GGA-PBEsol gives inverse spinel dimagnesium titanate (Imma) a bulk modulus of 154 GPa. As measured, Mg2TiO4 (cubic inverse spinel, Fd-3m) has a bulk modulus of 152 GPa (ultrasonic measurements). r2SCAN meta-GGA gives Cs2BeSiTe4 (C2) a bulk modulus of 12 GPa. r2SCAN meta-GGA gives monoclinic Hf3Zr2Ti2N8 (C2/m) a bulk modulus of 250 GPa. r2SCAN meta-GGA predicts that cubic silver(I) sulfide (Fd-3m) has a bulk modulus of 72 GPa. r2SCAN meta-GGA predicts that hexagonal V2CN (P63/mmc) has a bulk modulus of 329 GPa. r2SCAN meta-GGA predicts that orthorhombic zirconium oxide (Pbca) has a bulk modulus of 200 GPa. In experiments on ZrO2 (phase not stated), the bulk modulus is 212 GPa. r2SCAN meta-GGA gives triclinic Gd15CuSi8O40 (P1) a bulk modulus of 134 GPa. r2SCAN+rVV10 gives monoclinic Mg2Cd5Zn2S9 (C2) a bulk modulus of 66 GPa.